Calculated properties

Experiment gives unstrained AgTe3 (R3m) a volume of 28.44 Å³/atom (diffraction). When cubic AgTe$_3$ [Im$\bar{3}$m] (uniaxial strain ε = +1.5% along [111]) is calculated with DFT (LDA), the mean atomic volume is 26.9 Å^3/atom.

When RbCoCrF6 [C2/m] is calculated with DFT-r2SCAN, the highest spin magnetic moment among all atomic sites is 2.880 μ_B.

When tetragonal InSc$_2$YN$_4$ [I4/mmm] (uniaxial strain ε = -1.5% along [110]) is calculated with DFT-PBE, the strain-induced change in total energy is 2.735 meV/atom and the uniaxial tensile stress (negative in compression) is -4.479 GPa.

In the lab, ZnGeN2 (Pna21) shows a volume of 11.40 Å³/atom (diffraction). We ran rev-vdW-DF2 on hexagonal zinc germanium dinitride (ZnGeN$_2$) [P$\bar{6}$m2] and found that its mean atomic volume is 13.2 Å^3/atom.

When rhombohedral In$_3$GaMg$_2$O$_8$ [R$\bar{3}$m] is calculated with DFT-PBEsol, the electron effective mass is 0.25 m_e.

When tetragonal AlCuTi$_2$ [P4/mmm] ((001)-plane biaxial strain: +1%, cell clamped out of plane) is calculated with DFT-PBE, the mean density of states in a window of roughly ±0.2 eV centred on E$_F$ is 1.025 states/eV per atom.

When trigonal Zn$_2$MgO$_3$ [P3m1] (P3m1-ordered, unlike-pair fraction 33%) is calculated with DFT-PBEsol, the cell parameter a is 3.255 angstrom, the unit-cell edge length c is 15.48 angstrom, the ρ$_{calc}$ is 4.747 g/cm3 and the avg. NN distance r$_{NN}$ is 1.972 angstrom.

When Mn2ZrTiO6 [R3] is calculated with rigid-ion Morse (force field), the mean atomic volume is 11.9 Å^3/atom.